SbTeI [C2/m] was studied in r²SCAN, where its electron density-of-states effective mass equals 0.47 m_0, its minimum directional electron effective mass equals 0.20 m_0, its heaviest principal electron mass equals 0.76 m_0, its vertical energy gap from the conduction band edge to the next band up equals 0.84 eV, its hole density-of-states effective mass (r2SCAN) equals 1.16 m_0 and its hole effective mass in the lightest direction equals 0.53 m_0.
sodium carbide (Na2C2) [I4_1/acd, no. 142] was studied in r²SCAN, where its volume equals 17.7 Å³/atom. Experimentally, it has a volume of 18.01 Å³/atom (diffraction).
Within r2SCAN, from the optical spectrum, Sr2ReO3N [Immm] is found to have a Drude plasma frequency of 4.52 eV.
Within r2SCAN+rVV10, marcasite-type CuSe2 is found to have a volume of 19.2 Å³/atom. In experiments on it, the volume is 19.43 Å³/atom (diffraction).
PbSbO2Cl [Cmcm, no. 63] was studied in HSE06 (remark: without LO-TO splitting), where its highest phonon wavenumber at q = 0 (without LO–TO splitting) equals 593 1/cm.
layered FeLiO2 [R-3m, no. 166] was studied in harmonic phonons (r2SCAN+U, with PBEsol+U's Born charges), where its lowest optical phonon frequency at Γ from r2SCAN+U (negative if imaginary) equals 214 1/cm, its highest Γ-point phonon frequency without LO-TO splitting (r2SCAN+U) equals 564 1/cm, its minimum phonon frequency over cell-doubling q-points calculated with r2SCAN+U (negative values indicate imaginary modes) equals 81 1/cm, its imaginary soft-mode frequency from r2SCAN with a Hubbard U correction (most negative value, 0 if none) equals 0 1/cm, its maximum phonon frequency ω_max calculated with r²SCAN+U equals 632 1/cm and its average phonon frequency (r2SCAN+U) equals 354 1/cm.
the Ca-Ir-Ga compound CaIrGa [Pnma, no. 62] (wavelength: 633, thickness: 10) was studied in PBE, from the optical spectrum, where its Drude plasma frequency equals 3.99 eV.
strontium arsenide (Sr3As14) [P2_1/c, no. 14] was studied in r2SCAN+rVV10, where its magnetic moment equals 0.00 μB/atom.
titanium nickel phosphide (Ti2Ni4P3) [Amm2, no. 38] was studied in PBEsol, where its calculated density equals 6.69 g/cm3 and its electronic density of states at the Fermi level N(E_F) equals 0.48 per eV per atom.
Within HSE06+D3, Ba4SbTe2F7 [R3m, no. 160] is found to have a computed energy band gap of 1.46 eV.
Within r2SCAN+rVV10, ZnSe [Fm-3m] is found to have a formation energy per atom of -0.54 eV/atom. Experiment gives ZnSe (F-43m) a formation enthalpy of -38 kcal/mol (298 K).
TcIrSi2 [Fm-3m] was studied in r²SCAN, where its volume equals 12.8 Å³/atom.
Within r2SCAN+rVV10, lanthanum zinc phosphide (LaZn3P3) [P6_3/mmc, no. 194] is found to have a volume of 20.2 Å³/atom.
the Ba-Pd-Bi compound BaPd2Bi2 [P4/nmm, no. 129] was studied in PBEsol, where its calculated density equals 9.94 g/cm3 and its electronic density of states at the Fermi level N(E_F) equals 0.55 per eV per atom.
Within r²SCAN, copper zinc telluride (Cu8Zn15Te6) [P-4m2, no. 115] is found to have a formation energy per atom of -0.21 eV/atom.
lanthanum titanium tantalum oxide (LaTiTaO6) [Cm, no. 8] was studied in r2SCAN+rVV10, where its static ε_r equals 22.1. In the lab, LaTiTaO6 (aeschynite, Pnma) shows a static permittivity of 24.4 (ceramic, at microwave frequency).
cesium platinum telluride (Cs6PtTe2) [P-62m, no. 189] was studied in r2SCAN, of the electrons alone, at long wavelengths, where its optical birefringence equals 0.025 and its refractive index (RI) equals 2.090.
lithium thallium aluminum sulfide (Li2TlAlS4) [I-42m, no. 121] was studied in r2SCAN+rVV10, where its calculated density equals 3.66 g/cm3, its energy relative to competing phases equals 2 meV/atom and its atomization energy per atom equals 3.81 eV/atom.
rubidium thallium iodide (Rb2TlI3) [P-3m1, no. 164] was studied in HSE06, where its computed energy band gap equals 3.94 eV.
tetragonal GeP was studied in isotropic Eliashberg theory in PBEsol, where its isotropic Eliashberg T_c equals 0.0 K.
barium rhodium antimonide (BaRh2Sb2) [I4/mmm, no. 139] was studied in r2SCAN+rVV10, where its formation energy per atom equals -0.77 eV/atom.
Within r2SCAN+rVV10, Y2C2S [C2/m, no. 12] is found to have a formation energy per atom of -1.25 eV/atom.
Within r²SCAN, WOCl3 [Imm2, no. 44] (treated as non-magnetic) is found to have a volume of 24.1 Å³/atom.
Within PBEsol, the Ca-Pd-Zn compound Ca2Pd2Zn [Immm, no. 71] is found to have a calculated density of 5.75 g/cm3 and an electronic density of states at the Fermi level N(E_F) of 0.41 per eV per atom.
Within r²SCAN, LaNi5P3 [Cmcm] is found to have a volume of 13.4 Å³/atom. In experiments on LaNi5P3 (Cmcm), the volume is 13.62 Å³/atom (diffraction).
Within r²SCAN, SrAg5 [P6/mmm] is found to have a r2SCAN plasma frequency of 6.52 eV, a 300 K resistivity of 8-nm-wide square nanowires calculated with the r²SCAN functional of 12.4 μΩ cm, a ρ_ph(77 K) from Ziman's formula with r2SCAN of 1.71 μΩ cm, a phonon-limited temperature coefficient of resistivity α (r2SCAN, 300 K) of 0.34 % per K, a τ_Drude(300 K) of 14.8 fs and a ρ_max/ρ_min over crystal directions in r2SCAN of 2.32.
aluminum tin tantalum oxide (AlSn2TaO6) [R3, no. 146] was studied in HSE06, where its computed direct gap E_g^dir equals 4.04 eV, its computed band gap including spin-orbit coupling equals 3.38 eV, its calculated density equals 5.19 g/cm3 and its energy relative to competing phases equals 33 meV/atom.
cesium lead fluoride (CsPbF3) [Amm2, no. 38] was studied in r2SCAN+rVV10, where its calculated density equals 6.06 g/cm3, its energy relative to competing phases equals 16 meV/atom and its atomization energy per atom equals 4.04 eV/atom. Measurements on CsPbF3 (Pm-3m) find a density of 6 g/cm³.
Within derived from strained cells' stresses (r2SCAN+rVV10), NaAsTe2 [R-3m, no. 166] (temperature: 600, carriers: holes, doping: 19) is found to have a longitudinal sound velocity of 3.6 km/s.
Within PET-MAD (on structures that it relaxed, not DFT), the (111) surface of NiCu2Zn [P4/mmm] is found to have an E_a(H2(g) dissociative adsorption, MLIP//MLIP) of 0.00 eV and a dissociation barrier of adsorbed H2 (MLIP, on MLIP-relaxed structures) of 0.04 eV.
CuAu-I-type Ga2SbAs was studied in HSE06, where its magnetic moment equals 0.00 μB/atom.
Within r2SCAN+rVV10, platinum iridium telluride (PtIrTe3) [R-3m, no. 166] is found to have a formation energy per atom of -0.33 eV/atom.